Simulation summary

GaB6As (C2, monoclinic), neutral v_B center (site 12 of 12), 32-atom host supercell
functional: DFT-r2SCAN
density of states within about 0.4 eV of the Fermi level: 0.094 states/eV per atom

Y4AsPS3 (P-6m2, hexagonal)
functional: DFT-r2SCAN
highest zone-centre vibration of the computed cell: 378.3 cm⁻¹
energy of mixing from Y4P2S3 and Y4As2S3 in the P-6m2 structure: 9.577 meV/atom

(100) Pb2SnSe3 surface (I4/mmm, tetragonal), slab thickness = 4.3 Å
functional: r2SCAN+rVV10
ionization energy: 4.94 eV

3R-niobium diselenide, freestanding sheet, 2L
functional: PBE+D3(BJ)
remark: doubtful: the result may have an error that comes from the set-up or the analysis
work function: 5.54 eV
experiment: NbSe2 (P63/mmc): work function = 5.9 eV

(100) ScVSi2 surface (Pmn21, orthorhombic), slab thickness = 3.6 Å
functional: PET-MAD-S 1.6+D3(BJ) (machine-learned potential)
surface energy: 2.07 J/m²

(110) CaLaCd2 surface (Fm-3m, cubic), slab thickness = 8.1 Å
functional: PBE+D4
remark: doubtful: it includes the strain energy of another functional's geometry
surface energy: 0.86 J/m²

(11-20) zinc silicon nitride surface (P3m1, trigonal), slab thickness = 10.7 Å
functional: DFT-PBEsol
electron affinity: 4.06 eV

theta-aluminum oxide
functional: DFT (LDA)
lattice constant a: 11.72 Å
lattice constant b: 2.898 Å
lattice constant c: 5.597 Å
density: 3.674 g/cm³
mean distance to the nearest neighbour: 1.780 Å
β of the conventional cell: 104.1 °
experiment: a = 11.86, c = 5.63 Å (powder, X-ray diffraction, on the paper's own axes), density = 3.56 g/cm³ (θ, monoclinic)

(100) ScVB2 surface (Pmn21, orthorhombic), slab thickness = 7.6 Å
functional: DFT-PBEsol
work function: 3.63 eV

ZrVP (Pnma, orthorhombic)
functional: DFT-PBEsol
volume: 14.9 Å³ per atom
experiment: volume = 15.39 Å³/atom (diffraction)

Pb3SnO4 (P4mm, tetragonal), Cu_Sn center, 1 out of 4
functional: rev-vdW-DF2
net spin moment of the cell: 1 μB
largest spin moment on one atom: 0.514 μB

(100) PdAu surface (P4/nmm, tetragonal), slab thickness = 8.6 Å
functional: DFT-PBE
density of states within about 0.2 eV of the Fermi level: 0.999 states/eV per atom

TiTaW2 (P-3m1, trigonal)
functional: RPBE
density of states within about 0.4 eV of the Fermi level: 1.023 states/eV per atom

(100) IrCoNiSi6 surface (I4mm, tetragonal), slab thickness = 3.9 Å
functional: revPBE
density of states within about 0.2 eV of the Fermi level: 0.411 states/eV per atom

(010) Be2CdZnTe3Se surface (Cm, monoclinic), slab thickness = 4.1 Å
functional: DFT (LDA)
electron affinity: 2.97 eV

(100) WRuO4 surface (Cmmm, orthorhombic), slab thickness = 13.5 Å
functional: DFT-PBEsol
work function: 5.61 eV